{"formula": "Ta3WC2", "sg": "P3m1", "xc": "PBE", "DOS near E_F (about ±0.4 eV) [states/eV per atom]": 0.317}
{"formula": "SnSi7", "sg": "No. 25", "case": "at 2 GPa", "xc": "PBEsol", "lattice parameter along the a axis [Å]": 3.903, "b [Å]": 7.825, "lattice constant c [Å]": 5.522, "crystal density [g cm⁻³]": 3.105, "average nearest-neighbour interatomic distance [Å]": 2.361}
{"formula": "VHfS4", "case": "isolated sheet, -1.6% uniaxial strain in its plane, at right angles to a shortest lattice vector", "xc": "PBEsol", "net magnetization [Bohr magnetons per atom]": 0.17}
{"formula": "TiSiC2", "sg": "No. 186", "xc": "PBEsol", "average volume per atom [Å3/atom]": 11.6}
{"formula": "Zn2GeSiN4", "sg": "Pc", "case": "+0.75% biaxial strain in the (001) plane", "xc": "r2SCAN+D3(BJ)", "calculated smallest valence-to-conduction band gap at the same k-point [eV]": 3.211}
{"formula": "rutile SnO2", "sg": "P42/mnm", "case": "+2.4% biaxial strain in the (001) plane", "xc": "HSE06@PBE", "calculated bandgap energy [eV]": 2.49, "experiment": "SnO2 (P42/mnm): band gap 3.6 eV (n-type)"}
{"formula": "KNaO", "sg": "No. 216", "xc": "PBE", "remark": "doubtful", "orientationally averaged effective hole mass (harmonic average) [m₀]": 4.207}
{"formula": "TiNbC2", "sg": "R-3m", "xc": "SevenNet-l3i5 (machine-learned potential)", "remark": "without LO-TO splitting", "ω_max(Γ) [cm⁻¹]": 683}
{"formula": "MnLiAs", "sg": "No. 129", "xc": "AM05", "net magnetization [Bohr magnetons per atom]": 0.54}
{"formula": "LiBF4", "sg": "No. 63", "xc": "RPBE", "remark": "doubtful: it includes the strain energy of another functional's geometry", "enthalpy of formation [eV/atom]": -2.86, "experiment": "LiBF4 (P3121): formation enthalpy -1838.4 kJ/mol (298 K)"}
{"formula": "ZrHfSr2O6", "sg": "No. 123", "xc": "PBE", "lattice parameter along the a axis [Å]": 4.161, "lattice constant c [Å]": 8.323, "crystal density [g cm⁻³]": 6.233, "average nearest-neighbour interatomic distance [Å]": 2.250}
{"formula": "Ni3RuGeSi3", "sg": "No. 6", "xc": "PBE", "⟨d_NN⟩ (Ru site, 10-fold coordination) [Å]": 2.602}
{"formula": "Al2InSb3", "sg": "No. 156", "xc": "MACE-MPA-0 (machine-learned potential)", "average volume per atom [Å3/atom]": 31.8}
{"formula": "NiCsCl3", "sg": "No. 194", "xc": "PBEsol+U", "net magnetization [Bohr magnetons per atom]": 0.40}
{"formula": "SiGe", "sg": "No. 164", "case": "+3% biaxial strain in the (0001) plane", "xc": "LAK", "strain energy E_s [meV/atom]": 24.83, "mean in-plane stress σ_∥ (positive = tensile) [GPa]": 5.647}
{"formula": "MgZnO2", "sg": "R-3m", "case": "+1% biaxial strain in the (0001) plane", "xc": "PBE", "average volume per atom [Å3/atom]": 10.0}
{"formula": "NiKNaF4", "sg": "No. 107", "case": "-2.4% biaxial strain in the (001) plane", "xc": "PBEsol", "largest atomic spin magnetic moment [μ_B]": 1.689, "strain energy E_s [meV/atom]": 7.718, "mean in-plane stress σ_∥ (positive = tensile) [GPa]": -3.480}
{"formula": "HfPbO3", "sg": "No. 87", "xc": "PBEsol", "conduction-band effective mass [m₀]": 0.38}
{"formula": "NiPtCoW", "sg": "No. 47", "case": "-0.8% biaxial strain in the (001) plane", "xc": "PBEsol", "DOS near E_F (about ±0.2 eV) [states/eV per atom]": 1.296, "Fermi-surface average of v_F [10⁵ m/s]": 2.276, "strain energy E_s [meV/atom]": 2.160, "mean in-plane stress σ_∥ (positive = tensile) [GPa]": -3.485}
{"formula": "MgKAs", "sg": "No. 129", "xc": "PET-OMAD-S (machine-learned potential)", "average volume per atom [Å3/atom]": 26.3}
{"formula": "B2NAs", "sg": "No. 115", "case": "-0.5% biaxial strain in the (110) plane", "xc": "r2SCAN", "softest optical mode frequency at q = 0 (negative if unstable) [cm⁻¹]": 317.5}
{"formula": "GeSi3O8", "sg": "P3", "xc": "r2SCAN", "calculated smallest valence-to-conduction band gap at the same k-point [eV]": 5.511}
{"formula": "SnNiRhMn", "sg": "No. 216", "case": "at 20 GPa", "xc": "SevenNet-0 (machine-learned potential)", "average volume per atom [Å3/atom]": 13.4}
{"formula": "BeCo2Ti", "sg": "No. 225", "xc": "LDA", "average volume per atom [Å3/atom]": 10.2}
{"formula": "VPt3", "sg": "Pm-3m", "xc": "PBEsol", "softest optical mode frequency at q = 0 (negative if unstable) [cm⁻¹]": 114.3}
{"formula": "GaInAs2", "sg": "No. 156", "xc": "PET-OMat-S+D3(BJ) (machine-learned potential)", "enthalpy of formation [eV/atom]": -0.20}
{"formula": "Ge3Si", "sg": "No. 12", "xc": "PBEsol", "remark": "doubtful: the gap is so narrow that the bands may be inverted", "conduction-band effective mass [m₀]": 0.10}
{"formula": "ZnCd3S2Se2", "sg": "No. 160", "xc": "Stillinger-Weber (force field)", "average volume per atom [Å3/atom]": 24.7}
{"formula": "Mo3W4N7", "sg": "No. 156", "xc": "PET-OMat-S (machine-learned potential)", "remark": "without LO-TO splitting", "ω_max(Γ) [cm⁻¹]": 525}
{"formula": "Nb3Au2S6Te", "sg": "No. 189", "xc": "r2SCAN+rVV10", "average volume per atom [Å3/atom]": 19.2}
{"formula": "β-quartz SiO2", "case": "+2% biaxial strain in the (0001) plane", "xc": "non-SCC DFTB (tight binding)", "average volume per atom [Å3/atom]": 13.2, "experiment": "unstrained SiO2 (P6222): volume 13.23 Å³/atom (diffraction)"}
{"formula": "Ga3AsSb2", "sg": "No. 119", "xc": "MACE-MPA-0+D3(BJ) (machine-learned potential)", "average volume per atom [Å3/atom]": 26.7}